Simulation summary

CaNi2Si (Pnma, No. 62) by DFT-r2SCAN -> volume per atom 15.2 A^3/atom; vs experimental value: CaNi2Si (P63/mmc): volume = 17.16 Å³/atom (diffraction)
YZn2 (Imma, No. 74) by PBEsol, quasi-harmonic to first order -> orientationally averaged linear TEC α at T = 300 K (GGA-PBEsol) 15.3 ×10⁻⁶ K⁻¹, average linear thermal expansion coefficient from 300 to 1000 K calculated with PBEsol 15.8 ×10⁻⁶ K⁻¹, average Grüneisen parameter at 300 K (PBEsol) 1.59, isochoric thermal pressure coefficient at 300 K calculated with the PBEsol functional 3.37 MPa/K
MgMoPt (F-43m, No. 216) by DFT-PBE -> E_f 0.01 eV per atom
K2PaSbO6 (Fm-3m) by r²SCAN+rVV10 -> mass per unit volume 6.10 g/cm^3, energy above the convex hull of competing phases -40 meV/atom, cohesion energy 5.48 eV per atom
Mg3NiPt2Sn3 (I-4m2, No. 119) by DFT (LDA) -> net magnetization 0.00 μ_B/atom
NbP2 (C2/m, No. 12) by DFT-PBEsol -> thermal pressure coefficient at 300 K (PBEsol) 2.54 MPa/K
Ba2H2BrF (P3m1) by r²SCAN+rVV10 -> DOS effective mass of electrons mde 1.69 m0, m*e along the lightest axis 0.76 m0, heaviest principal electron mass 2.66 m0, energy separation to the next conduction band at the CBM 0.45 eV, hole density-of-states effective mass 1.97 m0, lowest hole effective mass in any crystal direction 0.88 m0
DyAuIn (P-62m, No. 189) by DFT-r2SCAN -> volume per atom 22.7 A^3/atom; vs experimental value: volume = 22.18 Å³/atom (diffraction)
ZrTa2Tc2Os (P4mm, No. 99) by DFT-r2SCAN -> volume per atom 16.5 A^3/atom
hexagonal YGaO3 (P6_3cm, No. 185) by DFT-r2SCAN -> DOS effective mass of electrons mde 0.41 m0, m*e along the lightest axis 0.39 m0, heaviest principal electron mass 0.46 m0, energy separation to the next conduction band at the CBM 1.18 eV, hole density-of-states effective mass 13.09 m0, lowest hole effective mass in any crystal direction 2.30 m0
ScC2O3 (P-1) by r²SCAN+rVV10 -> ε(0) 8.7
simple cubic Bi (Pm-3m) by DFT-r2SCAN -> E_f 0.07 eV per atom
TiAl3-type TaPt3 by DFT-PBEsol -> smallest principal value of the phonon-limited resistivity tensor at 300 K 9.68 μΩ-cm, ratio of the largest to the smallest principal resistivity 1.47, phonon-limited electrical resistivity at 77 K from the Ziman formula 2.15 μΩ-cm, phonon-limited TCR at 300 K 0.35 % per K, electron momentum relaxation time at 300 K (Drude model) 19.1 fs, Drude plasma frequency ωp from PBEsol 4.57 eV
LiSb2As (P4/mmm, No. 123) by r²SCAN+rVV10 -> photon-energy span of the optically clear window above the lowest-lying plasmon mode 0.00 eV, energy width of the hyperbolic regime 0.00 eV, chroma 1, color coordinate L* 95, red–green coordinate a* -1, b* (yellowness/blueness) 0.00
NaCuS (P-6m2, No. 187) by r²SCAN+rVV10 -> net magnetization 0.00 μ_B/atom
CaCd2 (Imma) by DFT-r2SCAN -> planar-surface αs 31 %, Q_LSP (−ε′/ε″) at 350 nm 0.42, spectral reflectance at 350 nm 45 %, T_vis (daylight, 10 nm thick film) 32 %, difference in %R between polarizations (λ = 350 nm) 19 points, ωp,mid/ωp,max (principal values) 0.99
CaTaVO6 (Cm, No. 8) by r²SCAN+rVV10 -> net magnetization 0.00 μ_B/atom
PdTeSe (P-3m1, No. 164) by r²SCAN+rVV10 -> mass per unit volume 7.81 g/cm^3, energy above the convex hull of competing phases 26 meV/atom, cohesion energy 3.53 eV per atom, N(EF) 0.43 per eV per atom
YScTeSe (R3m) by anisotropic Eliashberg theory in PBEsol -> Tc obtained by solving the anisotropic Eliashberg equations 0.2 K
NaAgTa2O6 (R3, No. 146), gap: HSE06, wavelength: 1310, thickness: 500 by r²SCAN with independent particles and HSE06's gap, where absorption reaches 1 per μm (remark: by direct transitions alone, 0.11 eV above the indirect gap) -> photon energy at which the absorption coefficient reaches 1 μm⁻¹ 3.78 eV
NaHgCl (P4/nmm) by r²SCAN+rVV10 -> photon-energy span of the optically clear window above the lowest-lying plasmon mode 0.00 eV, energy width of the hyperbolic regime 1.39 eV, chroma 4, color coordinate L* 73, red–green coordinate a* -4, b* (yellowness/blueness) -2
LiAlSi2O6 (P43) by DFT-r2SCAN -> calculated energy band gap 5.74 eV
NaGe (C2/c, No. 15) by DFT-r2SCAN -> net magnetization 0.00 μ_B/atom
chalcopyrite AgFeSe2 by DFT-r2SCAN -> electron band mass 1.62 m0